Calculated properties

r2SCAN meta-GGA predicts that YHf$_{2}$Re$_{6}$ intermetallic [I4$_{1}$/amd] has a shear modulus G of 50 GPa and a tensile modulus of 140 GPa.
DFT (PBEsol) gives Ca$_{4}$LaRu$_{2}$ICl [I4/mcm] a magnetic moment per atom of 0.00 μB per atom.
r2SCAN+rVV10 gives a (0001) slab of BaMg$_{3}$(PO$_{4}$)$_{2}$(SO$_{4}$) [P$\bar{3}$] an IP of 10.01 eV.
r2SCANh gives Ga$_{15}$Al$_{16}$Ge$_{2}$As$_{31}$ [R3m] a calculated energy gap including spin-orbit interaction of 0.75 eV, a density of 4.50 g/cm3 and a formation energy with respect to competing phases of 28 meV/atom.
r2SCAN+rVV10 predicts that a (101) slab of TlInTeO$_{6}$ [P4$_{2}$nm] has an E$_{surf}$ of 1.28 J/m².
HSE06 hybrid DFT predicts that Bi$_{2}$O$_{3}$ (bismuth oxide) [Pa$\bar{3}$] (non-spin-polarized) has an atomic volume of 18.8 Å³ per atom. In experiments on Bi2O3 (P-421c), the volume is 16.91 Å³/atom (diffraction).
r2SCAN meta-GGA gives a (210) slab of Ca$_{2}$Pt$_{2}$O$_{7}$ (calcium platinum oxide) [Fd$\bar{3}$m] an E$_{surf}$ of 1.58 J/m².
r2SCAN+rVV10 gives Na2Ir(OH)6 [P-1] an E$_{exf}$ of 35.3 meV/Å^2.
r2SCAN+rVV10 predicts that TlBO2 [P41] has a density of 6.68 g/cm3, a formation energy with respect to competing phases of -5 meV/atom and a crystal binding energy relative to isolated atoms of 5.57 eV per atom.
r2SCAN meta-GGA gives Ru3Rh [Amm2] an atomic volume of 13.5 Å³ per atom.
r2SCAN meta-GGA gives Ti$_{3}$VC$_{4}$ (titanium vanadium carbide) [Cmmm] a density of 5.14 g/cm3, a formation energy with respect to competing phases of 14 meV/atom, a crystal binding energy relative to isolated atoms of 7.02 eV per atom and a total DOS at the Fermi energy of 0.29 per eV per atom.
DFT (PBEsol) predicts that YBe$_{2}$F$_{7}$ (yttrium beryllium fluoride) [Pa$\bar{3}$] has a magnetic moment per atom of 0.00 μB per atom.
r2SCAN+rVV10 predicts that In4TeSe3 [P3m1] has an atomic volume of 30.9 Å³ per atom.
G0W0 with spin-orbit coupling gives kotoite-type Cd$_{3}$(BO$_{3}$)$_{2}$ a calculated band gap of 3.84 eV.
r2SCAN meta-GGA predicts that Ac$_{2}$Al$_{9}$ intermetallic [I4/mmm] has a density of 4.82 g/cm3, a formation energy with respect to competing phases of 20 meV/atom, a crystal binding energy relative to isolated atoms of 3.88 eV per atom and a total DOS at the Fermi energy of 0.43 per eV per atom.
r2SCAN meta-GGA gives CeZr$_{2}$C$_{2}$N [P4/nmm] a mean surface energy of the equilibrium morphology of 0.87 J/m², a relative area of the most exposed facet family in the Wulff construction of 51 %, an equilibrium morphology flatness of 2.17, a Wulff shape elongation of 1, an equilibrium crystal shape (ECS) sphericity Ψ of 0.76 and a formation energy at a particle size of 5 nm of -1.057 eV per atom.